demicheleite-(I) (bismuth thioiodide)
functional: HSE06, corrected for spin-orbit coupling
remark: it relaxed far from the starting structure
calculated Eg^dir: 1.81 eV
observed: smallest direct gap = 1.63 eV (room-temperature photoluminescence peak)